Computed values

At the DFT-PBEsol level, a (1 0 1)-oriented BaFe2Si2 surface in I4/mmm, no. 139 (11.4 Å thin film) shows a net magnetic moment of 0.32 μB/atom.
According to BEEF-vdW, CeCoGe in P4/nmm, no. 129 has a net magnetic moment of 0.43 μB/atom.
At the DFT-r2SCAN level, a (1 1 0)-oriented RuCo4Ni surface in Amm2, no. 38 (4.3 Å thin film) shows a net magnetic moment of 1.75 μB/atom.
According to DFT-r2SCAN, a (0001) film of Ir4Co (about 11 Å thick ({111} on the underlying cubic axes), with Pt for the outermost Ir) has a net magnetic moment of 0.36 μB/atom.
According to DFT-r2SCAN, a (10-11)-cut slab of Cr2Rh2C (ca. 9 Å thick, in the ordered crystal's own setting, outermost Cr sites occupied by Fe) (remark: doubtful) has a net magnetic moment of 0.42 μB/atom.
According to DFT-HSE06, a (1 0 1)-oriented Pt2Ni3 surface in I4/mmm, no. 139 (7.9 Å thin film) has a net magnetic moment of 0.79 μB/atom.
According to rVV10, MnV2S6 in C2/m, no. 12 has a net magnetic moment of 0.09 μB/atom.
According to DFT-r2SCAN, a (11-20)-oriented CsEuS2 surface in R-3m, no. 166 (4.1 Å thin film) has a net magnetic moment of 1.50 μB/atom.
At the DFT-HSE06 level, the (10-10) surface of KCrS2 in P-3m1 (12.4 Å film) shows a net magnetic moment of 0.75 μB/atom.
At the DFT-PBEsol level, a (110)-cut slab of VIrCuGa (thickness t ≈ 10 Å) shows a net magnetic moment of 0.17 μB/atom.
At the optPBE-vdW level, U2Co2Sn in P4/mbm, no. 127 shows a net magnetic moment of 0.32 μB/atom.
According to DFT-HSE06, a (0 1 0)-oriented Cs2K2OsO4 surface in C2/m, no. 12 (12.8 Å thin film) has a net magnetic moment of 0.22 μB/atom.
At the v2-sregTM level, a (1 1 1)-oriented Co3Pd surface in Pm-3m, no. 221 (8.3 Å thin film) shows a net magnetic moment of 1.47 μB/atom.
At the DFT-r2SCAN level, Mn3Cu4Ge2 in P-62m, no. 189 shows a net magnetic moment of 1.19 μB/atom.
According to DFT-r2SCAN, a (100)-cut slab of SrMnRhGe2 (thickness ≈ 8 Å, Ti substituted for the outermost Mn) has a net magnetic moment of 0.47 μB/atom.
At the DFT-r2SCAN level, NbNiSi2 in P4/nmm, no. 129 shows a net magnetic moment of 0.14 μB/atom.
According to PBEsol+SOC, the (010) surface of Fe5NiAl6 in Cmmm (6.0 Å film) has a net magnetic moment of 0.68 μB/atom.
According to DFT-r2SCAN, TiAlCl6 in R-3, no. 148 has a net magnetic moment of 0.12 μB/atom.
According to vdW-DF-C09, the (10-10) surface of MnPdS2 in R-3m (4.5 Å film) has a net magnetic moment of 0.47 μB/atom.
According to optPBE-vdW, the (11-20) surface of Co2Cu5 in R-3m (6.2 Å film) has a net magnetic moment of 0.48 μB/atom.
At the DFT-HSE06 level, a (111)-cut slab of Cs2MnBr6 (ca. 12 Å thick, in the ordered crystal's own setting, outermost Cs sites occupied by Tl) shows a net magnetic moment of 0.33 μB/atom.
At the DFT-r2SCAN level, Cr2As in P4/nmm, no. 129 shows a net magnetic moment of 1.84 μB/atom.
According to DFT-HSE06, a (1 0 0)-oriented RuCoNiAl surface in I-4m2, no. 119 (3.6 Å thin film) has a net magnetic moment of 1.04 μB/atom.
According to HSE03, a (0 0 1)-oriented NaMoF6 surface in Fm-3m, no. 225 (12.6 Å thin film) has a net magnetic moment of 0.12 μB/atom.
Experiment gives MnRuCoSi (alloy, Fm-3m) a saturation moment per atom of 0.98 μB (3 K, vibrating sample magnetometry). At the DFT-r2SCAN level, MnRuCoSi in F-43m, no. 216 shows a net magnetic moment of 1.01 μB/atom.
At the DFT (LDA) level, a (0001)-oriented Fe2Al surface in P-3m1, no. 164 (12.7 Å thin film) shows a net magnetic moment of 1.32 μB/atom.
At the WC level, AlVNb2O8 in Cm, no. 8 shows a net magnetic moment of 0.17 μB/atom.
At the HSE12s level, Co3Zn in P-6m2, no. 187 (remark: doubtful: the cells may be in different spin or electronic states, so their differences needn't come from the stated change) shows a net magnetic moment of 1.45 μB/atom.
According to DFT-PBEsol, a (0001)-oriented TaNb2Co9 surface in R-3m, no. 166 (18.5 Å thin film) has a net magnetic moment of 0.25 μB/atom.
According to DFT-HSE06, a (110)-cut slab of Fe5O8 (thickness t ≈ 10 Å) has a net magnetic moment of 1.23 μB/atom.
At the HSEsol level, ZrMnZn2Cu2 in Imm2, no. 44 shows a net magnetic moment of 0.51 μB/atom.
At the DFT-HSE06 level, a (10-10)-oriented CoPt surface in P-3m1, no. 164 (6.9 Å thin film) (remark: doubtful: the cells may differ in a second way, such as a distortion that only some of them made, so their differences needn't come from the stated change) shows a net magnetic moment of 1.23 μB/atom.